Calculated properties

When Ta4WMoCu2 [Amm2] is calculated with DFT-PBEsol, the bulk modulus is 221 GPa.
When Cu2Au2SnPbO4 [C2, no. 5] is calculated with PBEsol+D3(BJ)+U, the V/N is 14.6 Å^3/atom.
When NaAgGa2S4 [I-4, no. 82] is calculated with vdW-DF3-opt2 (remark: doubtful), the harmonic average of the effective mass of holes over crystal directions is 1.705 m_e.
When Ba2PtH4 [I4/mmm, no. 139] (in the Sr2PtH4 lattice) is calculated with DFT-PBEsol (remark: without LO-TO splitting), the ω_max(Γ) is 1959 cm⁻¹.
When Co3Ag2Cu3 [P3m1, no. 156] is calculated with r2SCAN+rVV10, the magnetic moment is 0.70 Bohr magnetons per atom.
When SrYScTe4 [P2/m, no. 10] (biaxial ε_∥ = +1.6%, (001) plane) is calculated with GW (G₀W₀@r2SCAN), the calculated minimum vertical band gap is 1.832 eV.
We ran DFT (LDA) on Ga4SnBi2Se [I-42m] (on the lattice of Ga4SnSb2Se) (remark: without LO-TO splitting) and found that its ω_max(Γ) is 232 cm⁻¹.
We ran DFT-HSE06 on Co2NiSn2 [R3m, no. 160] and found that its V/N is 14.2 Å^3/atom.
We ran DFT-r2SCAN on La3TlIn [Imm2, no. 44] and found that its electronic DOS in a window of about ±0.4 eV centered on the Fermi energy is 0.920 states/eV per atom, its highest Γ-point phonon frequency of the simulation cell is 128.5 cm⁻¹ and its La3In2–La3Tl2 mixing energy (Immm endmembers as reference) is 2.236 meV per atom.
When TaVSi2P2 [P4mm, no. 99] (in the TaVSi2As2 lattice) is calculated with AM05, the electronic DOS in a window of about ±0.2 eV centered on the Fermi energy is 0.298 states/eV per atom.
When Ti3CoRh2 [P4/mmm, no. 123] is calculated with DFT (LDA) (remark: doubtful), the magnetic moment is 0.00 Bohr magnetons per atom.
When CsKRb2Li4Te4 [I4mm, no. 107] is calculated with optPBE-vdW, the formation enthalpy is -1.14 eV per atom.
We ran DFT-PBEsol on V2Pd5Pt [I4/mmm, no. 139] (remark: not the ground state) and found that its formation enthalpy is -0.29 eV per atom.
When D03 Fe3Ga [Fm-3m] (at 2 GPa) is calculated with DFT-HSE06 (remark: without LO-TO splitting), the ω_max(Γ) is 272 cm⁻¹.
We ran DFT-PBEsol on CuZn2GaTe4 [I-42m, no. 121] (biaxial ε_∥ = -0.8%, (100) plane) and found that its calculated minimum vertical band gap is 0.714 eV.
We ran HSE06+D3 on LuHBrI [P6_3mc, no. 186] and found that its calculated minimum vertical band gap is 4.416 eV.
We ran DFT-HSE06 on LaSF [P-6m2] (on the lattice of LaSeF) and found that its calculated minimum vertical band gap is 2.669 eV. Experiment gives unstrained LaSF (P4/nmm) an optical gap of 2.8 eV (at an unstated temperature).
We ran DFT (LDA) on La2Zn3Al [Cm, no. 8] and found that its formation enthalpy is -0.40 eV per atom.
We ran DFT-HSE06 on TiPt6Pd [P4/mmm] (-2% biaxial strain in the (001) plane) and found that its V/N is 14.7 Å^3/atom.
We ran r2SCAN+SOC on Y2HfTi3Ir4 [C222, no. 21] (+0.8% [100] uniaxial strain) and found that its V/N is 19.8 Å^3/atom.
When TaNb3Se2 [P4mm, no. 99] (biaxial ε_∥ = -1.5%, (001) plane) is calculated with r2SCAN+D3(BJ), the V/N is 18.4 Å^3/atom.
We ran AK13 on CaCdC4N4S4 [C2, no. 5] (remark: doubtful) and found that its harmonic average of the effective mass of holes over crystal directions is 5.433 m_e.
We ran DFT-PBEsol on CsMg2Cd2As3 [Pmmm, no. 47] and found that its frequency of the lowest Γ-point optical mode (negative values denote imaginary frequencies) is 39.51 cm⁻¹.
When LaFeGa5 [P4/mmm, no. 123] is calculated with GAM (remark: not the ground state; doubtful), the frequency of the lowest Γ-point optical mode (negative values denote imaginary frequencies) is 93.09 cm⁻¹.
When ZrRh2Cu [Fm-3m, no. 225] (in the NbRh2Cu lattice) is calculated with DFT (LDA), the electronic DOS in a window of about ±0.2 eV centered on the Fermi energy is 0.847 states/eV per atom and the ⟨v_F⟩ is 2.700 10⁵ m/s.
We ran DFT-PBEsol on Ta5VSn6 [C2/m, no. 12] and found that its aggregate compressional wave velocity V_P is 4.663 km s⁻¹, its shear sound speed (polycrystalline) is 2.637 km s⁻¹ and its θ_D from elastic constants is 311.2 K.
We ran DFT-HSE06 on wolframite-type ZnMoO4 (biaxial ε_∥ = -4.5%, (100) plane) and found that its frequency of the lowest Γ-point optical mode (negative values denote imaginary frequencies) is 99.96 cm⁻¹.
When In3Ga3Sb2P4 [Cm, no. 8] (biaxial ε_∥ = -0.8%, (001) plane) is calculated with DFT-r2SCAN (remark: without LO-TO splitting), the ω_max(Γ) is 347 cm⁻¹.
When Hf2VMoGa2 [P-4m2, no. 115] is calculated with DFT-PBEsol (remark: without LO-TO splitting), the ω_max(Γ) is 275 cm⁻¹.
We ran DFT-HSE06 on Ge5Si3 [Cm, no. 8] and found that its frequency of the lowest Γ-point optical mode (negative values denote imaginary frequencies) is 76.59 cm⁻¹.
We ran DFT-PBEsol on MgCuP [P6_3mc, no. 186] and found that its harmonic average of the effective mass of holes over crystal directions is 0.201 m_e, its G_Hill is 44.38 GPa, its VRH-averaged elastic modulus E is 115.5 GPa, its single-crystal elastic constant C11 is 178.2 GPa and its single-crystal elastic constant C12 is 102.3 GPa.
We ran BLYP on La2SnSe4 [C2/m] and found that its V/N is 35.6 Å^3/atom.